| Formula | Symmetry | System | Theory | Remark | Result | experiment |
|---|---|---|---|---|---|---|
| MoB4 | No. 71 | - | revPBE | - | DOS near EF (about ±0.4 eV) 0.100 states/eV per atom | - |
| wurtzite CdS | P63mc | neutral S vacancy, 36-atom cell, S-rich | PET-OMat-S (machine-learned potential) | - | formation enthalpy 2.8 eV | - |
| α-GeSe | Pnma | sheet, 3 layers | LDA | - | ionization potential (IP) 4.9 eV | GeSe (orthorhombic (GeS-type, Pnma)): ionisation energy = 5.47 eV (photoemission) |
| InAlGa2Sb4 | No. 25 | - | PBE | - | lattice parameter along the a axis 4.464 Å; cell length b 8.941 Å; unit-cell parameter c 6.338 Å | - |
| Li2TaNbO6 | No. 146 | - | PBE | doubtful | electron effective mass 1.27 m_e | - |
| ordered Ge0.125Si0.875 | No. 6 | Ge-site Ga (site 2 of 2), sublattice concentration 1/4 | PBEsol | - | lattice parameter along the a axis 7.742 Å; cell length b 3.838 Å; unit-cell parameter c 10.97 Å; change in cell volume per atom 0.088 % | - |
| Ge2SiC | No. 160 | Si-site Mn, sublattice concentration 1/7 | LDA | - | lattice parameter along the a axis 3.436 Å; unit-cell parameter c 18.07 Å; average distance from the dopant site to its nearest neighbor 1.888 Å; change in cell volume per atom -2.966 % | - |
| Ba2MnMoO6 | No. 225 | O-site N, N doping level: 16.7% | PBE+U | - | net spin magnetization integrated over the cell 4 μ_B; largest atomic spin magnetic moment 3.223 μ_B | - |
| Ta2BP | No. 166 | neutral Ta vacancy, 28-atom supercell, elemental reference states | PBEsol | - | formation enthalpy 4.1 eV | - |
| WCrN2 | P3m1 | - | WC | doubtful | DOS near EF (about ±0.4 eV) 0.583 states/eV per atom | - |
| TiMoC | I-4m2 | (100) surface, 8.5 Å film | PBE | - | WF 4.0 eV | - |
| Cd2HfSnO6 | No. 146 | - | PBEsol | - | V/N 13 Å3/atom | - |
| marcasite-type RuP2 | - | (010) facet, 11.7 Å thick | PBE | doubtful: it includes the strain energy of another functional's geometry | surface formation energy 1.6 J m-2 | - |
| TaMoSSe3 | P3m1 | neutral Ta vacancy, 24-atom cell, from the pure elements | PBE+D3(BJ) | - | formation enthalpy 3.8 eV | - |
| rock-salt MgS | No. 225 | (110) facet, 11.0 Å thick | PW91 | - | CBM depth below vacuum 3.3 eV | - |
| α-Si3N4 | - | neutral Si vacancy (site 2 of 2), in the nitrogen-rich limit, using a cell of 28 atoms | MACE-MPA-0 (machine-learned potential) | - | formation enthalpy 8.8 eV | - |